When Sn3Ge12C (space group P3m1) is calculated with MACE-MPA-0 (machine-learned potential), the isotropic shear modulus μ (Hill approximation) is 27.87 GPa, the Hill-averaged Young's modulus is 72.57 GPa, the elastic constant C11 is 96.76 GPa, the elastic constant C12 is 42.91 GPa, the elastic constant C13 is 38.68 GPa and the elastic constant C33 is 115.9 GPa.
We ran r2SCAN+D3(BJ)-ATM on C13H9BrN2O2S (space group P2_1/c) (remark: doubtful) and found that its hole conductivity effective mass (directional harmonic mean) is 6.099 mₑ.
We ran SCAN+rVV10 on SiTe3 (space group P4/mmm) and found that its volume per atom is 28.3 Å3/atom.
When the Ca-Tl-Al compound Ca3Tl4Al2 (space group C2/m) is calculated with PBEsol, the volume per atom is 25.5 Å3/atom.
When titanium oxide (Ti2O) (space group P4_2/mnm) (on the lattice of Zr2O) is calculated with PBEsol, the DOS within ~0.2 eV of EF is 0.921 states/eV per atom, the isotropic shear modulus μ (Hill approximation) is 30.26 GPa, the Hill-averaged Young's modulus is 69.86 GPa, the elastic constant C11 is 91.41 GPa, the elastic constant C12 is 46.14 GPa and the elastic constant C13 is -5.42 GPa.
We ran PBEsol on zirconium nitride (Zr5N4) (space group R-3m) and found that its formation energy is -1.76 eV/atom.
We ran PBEsol on the Ru-Al compound Ru7Al2 (space group P-3m1) and found that its DOS within ~0.2 eV of EF is 0.942 states/eV per atom, its spin polarization near the Fermi level is -14.99 % and its largest single-site spin moment (m_max) is 1.016 μ_B.
When CF4 (space group C2/c) is calculated with r2SCAN+rVV10, the calculated smallest direct gap is 10.40 eV.
When aluminum zirconium oxide (Al2ZrO5) (space group Cmcm) is calculated with HISS, the volume per atom is 11.0 Å3/atom.
We ran PBEsol on the Ca-Cu-Al compound CaCu2Al (space group R-3m) (on the lattice of BaCu2Al) and found that its incompressibility is 30 GPa.
When indium gallium magnesium oxide (InGaMgO4) (space group R3m) is calculated with r²SCAN, the effective mass of electrons is 0.27 mₑ.
We ran r²SCAN on Ag2AlInS2Te2 (space group C2) and found that its formation energy is -0.55 eV/atom.
When the Zr-Fe-Co compound Zr2FeCo2 (space group Immm) is calculated with EAM (force field) (remark: without LO-TO splitting), the ω_max(Γ) is 359 cm^-1.
We ran r²SCAN on the Hf-Co-Ni-In compound HfCo2Ni2In3 (space group P-4m2) and found that its density is 10.23 g/cc, its average nearest-neighbor distance is 2.698 Å, its lattice parameter a is 4.424 Å, its lattice parameter c is 6.287 Å and its avg. 1NN shell distance (In site) is 2.803 Å.
When strontium gold germanide (SrAuGe3) (space group I4mm) is calculated with PET-OMAD-S (machine-learned potential), the isotropic shear modulus μ (Hill approximation) is 23.39 GPa, the Hill-averaged Young's modulus is 63.09 GPa, the elastic constant C11 is 94.03 GPa, the elastic constant C12 is 60.94 GPa, the elastic constant C13 is 54.61 GPa and the elastic constant C33 is 97.76 GPa.
We ran r²SCAN on iron ruthenium silicide (FeRu5Si4) (space group P4/mmm) (remark: not the ground state) and found that its elastic-constant Debye temperature TD is 493.9 K.
We ran MACE-MPA-0 (machine-learned potential) on lanthanum tin oxide (La4Sn2O) (space group I4/mmm) and found that its incompressibility is 52 GPa.
When the Pt-Cu compound Pt3Cu5 (space group P4mm) is calculated with PBEsol, the formation energy is -0.08 eV/atom.
When Cd3MgS2Se2 (space group Cmmm) (+0.5% uniaxial strain along [010]) is calculated with MACE-MPA-0 (machine-learned potential), the volume per atom is 21.7 Å3/atom.
When Sn8S4SeTe3 (space group C2/m) (+2% uniaxial strain along [001]) is calculated with PBEsol, the total energy per atom referenced to zero strain is 1.766 meV per atom and the applied uniaxial stress (σ > 0 for tension) is 1.087 GPa.
We ran MACE-MPA-0+D3(BJ) (machine-learned potential) on Ba2Ag2O2Se (space group Immm) and found that its formation energy is -1.41 eV/atom.
We ran PBEsol on Al2WO6 (space group P-31m) and found that its volume per atom is 9.4 Å3/atom.
When Br (space group C2/m) (at 2 GPa) is calculated with r2SCAN+D3(BJ), the lattice parameter a is 6.633 Å, the lattice constant b is 3.840 Å, the lattice parameter c is 5.065 Å, the density is 4.510 g/cc, the average nearest-neighbor distance is 2.319 Å and the shortest Br–X distance (X in the first shell) is 2.319 Å. When Br2 (solid, Cmce) at ambient pressure is measured, the density is 4.05 g/cm³.
We ran r²SCAN on MoPt4 (space group I4/m) (+1.2% biaxial strain in the (001) plane) and found that its DOS within ~0.2 eV of EF is 0.880 states/eV per atom, its total energy per atom referenced to zero strain is 4.826 meV per atom and its half-trace of the in-plane stress tensor (compression negative) is 4.160 GPa.
We ran PBEsol on Sr2AgO2Cl (space group R-3m) and found that its elastic-constant Debye temperature TD is 243.9 K.
When the Co-Sn compound Co7Sn (space group Fm-3m) is calculated with PET-OMat-S (machine-learned potential) (remark: without LO-TO splitting), the ω_max(Γ) is 297 cm^-1.
When the Mg-Al compound Mg8Al (space group I4/mmm) is calculated with HSE06, the formation energy is 0.02 eV/atom.
When Y2SeH4 (space group R-3m) is calculated with r²SCAN, the formation energy is -1.14 eV/atom.
When nickel oxide (NiO) (space group R-3m) (-0.75% uniaxial strain along [1-100]) is calculated with HSE06 (remark: doubtful: the k-points may have missed a band edge, or a crossing of bands), the calculated E_gap is 4.68 eV. Experiment gives unstrained NiO (R-3m) a band gap of 4.0 eV (powder, O K-edge x-ray emission and absorption).
When ordered Hf0.75Ti0.25Se2 (space group R-3m) (on the lattice of Hf3ZrSe8) is calculated with r2SCAN+D3(BJ), the strong-absorption onset (α = 10 μm⁻¹) is 1.524 eV, the reflectance at 589 nm is 45.18 %, the index of refraction at 589 nm is 3.511, the k at 589 nm is 2.295, the index of refraction at 193 nm is 1.933 and the k at 193 nm is 1.597.
We ran WC on CsRbPtH4 (space group I-4m2) and found that its calculated E_gap is 2.37 eV.
When TaW3Se5Te3 (space group P3m1) is calculated with rVV10, the DOS within ~0.4 eV of EF is 0.517 states/eV per atom, the isotropic shear modulus μ (Hill approximation) is 21.25 GPa, the Hill-averaged Young's modulus is 54.55 GPa, the elastic constant C11 is 116.0 GPa, the elastic constant C12 is 8.73 GPa and the elastic constant C13 is 26.39 GPa.